Formula & Space group & System & measured & Functional & Remark & Result \\
\hline
ZrHfO4 & I-4m2 & (100) surface, 6.0 Å film & - & PBEsol & - & ionization potential 6.52 eV \\
(101̄0)-oriented 2H-aluminium nitride surface & - & 8.1 Å thick layer & AlN (P63mc): ionisation energy = 9.5 eV (air-exposed epitaxial film, unchanged after sputter and anneal, synchrotron ARUPS) & vdW-DF-cx & - & ionization potential 5.66 eV \\
double perovskite Ba₂ScNbO₆ & - & Ti at the Nb position, 25% Ti-doped & - & PBEsol & doubtful: the k-mesh, or the interpolation on it, may be too coarse & total spin magnetic moment of the cell 0.289 Bohr magnetons; max. atomic spin moment ms 0.022 Bohr magnetons \\
MnCoNi₆ & #123 & neutral missing Co atom, calculated in a cell of 32 atoms & - & PBEsol & - & electronic density of states near the Fermi level (within about 0.4 eV) 1.220 states/eV per atom; spin polarization near the Fermi level -36.81 %; total spin magnetic moment of the cell 32.84 Bohr magnetons; max. atomic spin moment ms 3.195 Bohr magnetons \\
wurtzite GaN & P63mc & (10-10) surface, 5.5 Å film & bulk GaN (P63mc): band gap = 3.4 eV (bulk) & HSE06@PBE & - & computed direct band gap 3.206 eV \\
3R-MoS2 & R3m & - & - & GLLB-SC & - & computed direct band gap 2.079 eV \\
Hf₂Ti₃CN₄ & #166 & Zr at the Hf position, 25% Zr-doped & - & r2SCAN & - & electronic density of states near the Fermi level (within about 0.4 eV) 0.363 states/eV per atom \\
(100)-oriented tantalum monoarsenide surface & #109 & 3.4 Å thick layer & - & HSEsol & - & EA 4.75 eV \\
(001)-oriented bismuth orthophosphate surface & #63 & 10.8 Å thick layer & - & r2SCAN & - & mean nearest-neighbour distance 1.666 angstrom; geometric slab thickness excluding atomic radii 9.551 angstrom; min. internuclear distance 1.528 angstrom \\
Li₂AuAlAs₂ & #160 & neutral missing Li atom (4-fold site), calculated in a cell of 24 atoms & - & revPBE+D3(BJ) & - & electronic density of states near the Fermi level (within about 0.4 eV) 0.125 states/eV per atom \\
Cd3SSeTe & P3m1 & - & - & r2SCAN & - & a 4.381 angstrom; cell length c 21.46 angstrom \\
Cd & I4/mmm & (001) surface, 13.1 Å film & Cd (phase not stated): mean surface energy = 0.67 J/m² (573 K) & LDA & doubtful: it includes the strain energy of another functional's geometry & surface formation energy 1.11 J/m^2 \\
(112̄0)-oriented PtSeTe surface & #156 & 9.8 Å thick layer & - & r2SCAN & doubtful: it includes the strain energy of another functional's geometry & surface formation energy 0.89 J/m^2 \\
HfZrSe2Te2 & P2/m & - & - & r²SCAN+D3(BJ) & - & ΔHf -1.28 eV/atom \\
ilmenite nickel titanium trioxide & - & - & ordered moment = 2.25 μB (for Ni) & LDA+U & - & max. atomic spin moment ms 1.706 Bohr magnetons \\
LiRh₂Si₂ & #127 & Ge at the Si position, substitution level 1/12 & - & r²SCAN+SOC & - & electronic density of states near the Fermi level (within about 0.4 eV) 0.239 states/eV per atom \\
Mo₂SeTe₃ & #156 & neutral missing Te atom (site 1 of 3), calculated in a cell of 24 atoms & - & rev-vdW-DF2 & doubtful & total spin magnetic moment of the cell 0.121 Bohr magnetons; max. atomic spin moment ms 0.039 Bohr magnetons \\
In₄AlP₃Sb₂ & #8 & neutral missing P atom (site 2 of 3), supercell size: 30 atoms, reference: pure elements & - & PBE & doubtful: it includes the strain energy of another functional's geometry & defect formation energy 2.01 eV \\
LaPt5 & P6/mmm & - & - & PBEsol & - & electronic density of states near the Fermi level (within about 0.4 eV) 0.704 states/eV per atom \\
(0001)-oriented Cr₂CN surface & #164 & 8.1 Å thick layer & - & PBEsol & - & electronic density of states near the Fermi level (within about 0.2 eV) 0.658 states/eV per atom; max. atomic spin moment ms 0.000 Bohr magnetons \\
(101̄1)-oriented AuAg₂ surface & #164 & 9.6 Å thick layer & - & revPBE & - & electronic density of states near the Fermi level (within about 0.2 eV) 0.302 states/eV per atom \\
Ga₃Al₃As₅Sb & #156 & neutral Al self-interstitial, supercell size: 36 atoms, reference: pure elements & - & PBE+D3(BJ) & doubtful: it includes the strain energy of another functional's geometry & defect formation energy 1.97 eV \\
Mo₄S₅Se₃ & #156 & neutral missing S atom (site 5 of 5), calculated in a cell of 36 atoms & - & PBE+D3(BJ) & - & average outward displacement of the defect's nearest neighbors 0.003 angstrom; maximum host-atom displacement Δr_max 0.083 angstrom \\
(100)-oriented Li₄Mg surface & #12 & 20.5 Å thick layer & - & WC & - & electronic density of states near the Fermi level (within about 0.2 eV) 0.536 states/eV per atom \\
ThFe2CSi & Cmcm & (100) surface, 3.9 Å film & - & PBEsol & - & work function 4.06 eV \\
BaSrHfTiO₆ & #216 & - & - & B3LYP & - & computed band gap 4.29 eV \\
CoNiSi₂ & - & (010) film, roughly 12 angstroms thick, using the ordered phase's crystallographic axes, outermost cobalt atoms replaced by ruthenium & - & PBEsol & - & work function 4.33 eV \\
Mn3GaN & Pm-3m & - & - & LDA & - & volume 10.0 Å^3/atom \\
NiVTe₄ & #11 & - & - & PBE & - & computed band gap 0.00 eV \\
MoSeTe & #6 & - & - & r²SCAN+rVV10 & doubtful: it includes the strain energy of another functional's geometry & ΔHf -0.45 eV/atom \\
(111)-oriented L12 Pt₃Zn surface & #221 & 6.7 Å thick layer & - & r²SCAN+rVV10 & - & electronic density of states near the Fermi level (within about 0.2 eV) 0.903 states/eV per atom \\
Ti₄CrWN₆ & #12 & - & - & LDA & - & net magnetization 0.17 μB per atom \\